Calculations on the CsCl-type YAl(100) surface with DFT (r2SCAN) yield a surface energy of 1.4 J/m2.
With hybrid DFT (HSE06), we obtain for SrV₄O₉ in P4/n, #85 a calculated E_gap of 4.0 eV.
With the study of a defect (r2SCAN+rVV10, against HSE06's band edges, with one trapped carrier's self-interaction removed), we obtain for substitutional As on the Te site in Cd₄Te₃Se in P-43m, #215 an E_form (mid-gap Fermi level, growth conditions favoring the defect) of 0.55 eV.
With DFT (r2SCAN), we obtain for beta-V2N in P-31m a particle elongation (Gibbs–Wulff construction) of 1.12, a Wulff shape flatness of 1, a fraction of the Wulff shape covered by the predominant {hkl} family of 58 %, an area-weighted mean surface energy from the Wulff construction of 2.68 J/m2, a ΔE_f (5 nm particle) of -0.870 eV atom⁻¹ and an equilibrium morphology sphericity of 0.93.
Calculations on Ba₂MgSi₂O₇ (dibarium magnesium disilicate) in P-42₁m, #113 with DD-r2SCANH with spin-orbit coupling yield a DD-r2SCANH minimum direct gap minus fundamental gap of 0.08 eV.
Calculations on cubic perovskite CsCaF3 in Pm-3m with a hybrid's calculation of manganese's light (HSE06 ΔSCF on r2SCAN+U's structure, scaled to measurement) yield a luminescence energy of divalent manganese of 2.301 eV.
Calculations on Zr₈O₂N in P-3m1, #164 with r2SCAN+rVV10 yield a net magnetization of 0.0 μB/atom.
With r2SCAN+rVV10, we obtain for the Rb₃Bi₂I₆Br₃(0001) surface in P-3m1, #164 a surface energy of 0.1 J/m2.
Calculations on TiCuGe in Pnma, #62 with DFT (r2SCAN) yield a particle elongation (Gibbs–Wulff construction) of 1.06, a Wulff shape flatness of 1.05, a fraction of the Wulff shape covered by the predominant {hkl} family of 34.8 %, an area-weighted mean surface energy from the Wulff construction of 1.64 J/m2, a ΔE_f (5 nm particle) of -0.273 eV atom⁻¹ and an equilibrium morphology sphericity of 0.94.
With DFT (r2SCAN), we obtain for Au₂CdZn in P4/mmm, #123 a lowest E_f (antisite pair) of 0.42 eV.
With DFT (r2SCAN), we obtain for Zr₄SiN₂H in Cmcm, #63 a net magnetization of 0.0 μB/atom.
Calculations on Cu₂BeGeSe₄ in I-4, #82 with HSE06+D3 yield a net magnetization of 0.0 μB/atom.
With DFT (r2SCAN), we obtain for HeHf16 in P3m1 (no spin) a formation energy per atom of 0.2 eV atom⁻¹.
Calculations on MoCd8Zn7Si16P32 in I-4 with DFT (r2SCAN) yield a bulk modulus B of 88 GPa.
Calculations on the Sc₄C₃(100) surface in I-43d, #220 with r2SCAN+rVV10 yield a surface energy of 2.1 J/m2.
Calculations on K₄BaI₆ in Cmcm, #63 with hybrid DFT (HSE06) yield a calculated E_gap of 4.6 eV.
With r2SCAN+rVV10, we obtain for TlSb (thallium antimonide) in F-43m, #216 a ρ_calc of 7.37 g/cm³, a cohesive energy (E_coh) of 2.44 eV atom⁻¹ and an electronic DOS g(E_F) of 0.07 per eV per atom.
Calculations on CuIn3P2Te2 in P-4m2 with DFT (r2SCAN) yield a calculated E_gap of 0.3 eV.
With DFT (r2SCAN), we obtain for La₂Au₂O₅(OH) in P1, #1 a ρ_calc of 7.98 g/cm³ and a cohesive energy (E_coh) of 5.06 eV atom⁻¹.
With r2SCAN+rVV10, we obtain for the Cs₂SnP₂(100) surface in Ibam, #72 a surface energy of 0.3 J/m2.
With r2SCAN+rVV10, we obtain for the Sc₄AuGa₃(214) surface in P4/mmm, #123 a vacuum work function of 3.5 eV.
With r2SCAN+rVV10, we obtain for Ti₅N₂ in C2/c, #15 a calculated E_gap of 0.0 eV.
With DFT (r2SCAN), we obtain for a neutral N vacancy in Hf2N in P-3m1 (N-rich) a formation enthalpy of 4.1 eV.
With DFT (r2SCAN), we obtain for Co as a dilute alloying solute in Sc₁₅CoGe₃₂ in Cm, #8 (remark: with the Co on Ge) a dopant solution energy of 1.10 eV, a dopant solution energy at the solubility limit of 1.42 eV, a dopant relaxation volume of -1.9 Å^3 and a dopant–vacancy binding energy of 0.84 eV.